Within r2SCAN, neutral antisite sodium on the silver sublattice (NaAg) in AgNa2AsS4 (I-4, No. 82) (32-atom cell, chemical potentials of the pure elements) is found to have an E_f of -2.10 eV.

Within PBEsol, chalcopyrite CuGaSe2 (I-42d) is found to have a unit-cell edge length a of 5.590 Å, a cell length c of 11.12 Å, a mass per unit volume of 5.568 g/cm³, an average nearest-neighbor distance of 2.402 Å and a shortest nearest-neighbor distance of 2.388 Å. Measurements on it find a = 5.618 Å and a density of 5.56 g/cm³ (chalcopyrite).

Within r2SCAN, a neutral vacancy on the platinum sublattice (VPt) (11-fold site) in Pt5ScSi (P4/mmm, No. 123) (28-atom cell, chemical potentials of the pure elements) is found to have an E_f of 2.02 eV.

Within r2SCAN, the (010) face of Pd4PtMg (Cmmm, No. 65) (5.8 Å thick film) is found to have an average nearest-neighbor distance of 2.727 Å, a slab thickness between the outermost nuclei of 3.790 Å and a shortest nearest-neighbor distance of 2.726 Å.

The (001) face of ZnIr6Ti5 (Immm, No. 71) (6.2 Å thick film) was studied in r2SCAN, where its E_surf equals 2.59 J/m2.

Au4RhY5 (P4/mmm, No. 123) was studied in MS0, where its density of states within about 0.4 eV of the Fermi energy equals 0.578 states/eV per atom.

Within LDA, NaLiC2N2 (Pmc21) (remark: doubtful) is found to have a directionally averaged hole effective mass (harmonic mean) of 6.512 m0.

Neutral antisite cobalt on the zinc sublattice (CoZn) in ZnCo3 (P4/mmm, No. 123) (simulation box of 32 atoms) was studied in PBEsol, where its average outward displacement of the defect's nearest neighbors equals -0.033 Å and its maximum change in position of a host atom equals 0.039 Å.

Within r2SCAN+SOC, the (110) face of Au5ScY4 (P4/mmm, No. 123) (9.9 Å thick film) (remark: doubtful) is found to have a density of states within about 0.2 eV of the Fermi energy of 0.816 states/eV per atom.

The (100) surface of CaIrPtSi2 (P4/nmm) (6.1 Å film) was studied in r2SCAN, where its density of states within about 0.2 eV of the Fermi energy equals 0.500 states/eV per atom.

Within HISS, InHg2Se (C2/m, No. 12) is found to have a calculated band-gap energy of 0.00 eV.

Within MACE-MPA-0 (machine-learned potential), Hf4N5 (I4/m, No. 87) is found to have a mean atomic volume of 12.7 Å^3/atom.

Within HSE06, the (010) surface of Pd2Ni3GeSi3 (Amm2) (5.4 Å film) is found to have a calculated band-gap energy of 0.00 eV.

Within PBEsol, a selenium substitutional on iodine (SeI) in BiRaO2I (Cmcm, No. 63) (1 of 8 replaced) is found to have a substitution energy of 2.43 eV.

AlFeCr2 (F-43m, No. 216) was studied in WC (remark: doubtful), where its density of states within about 0.2 eV of the Fermi energy equals 0.723 states/eV per atom, its mean Fermi velocity ⟨vF⟩ equals 2.098 10⁵ m/s, its near-EF spin polarization equals -86.95 % and its maximum spin magnetic moment on a single atom equals 1.261 μB.

A neutral Ni interstitial in PdNiIn2Bi (P3m1) (30-atom cell) was studied in HSE06, where its density of states within about 0.4 eV of the Fermi energy equals 0.380 states/eV per atom.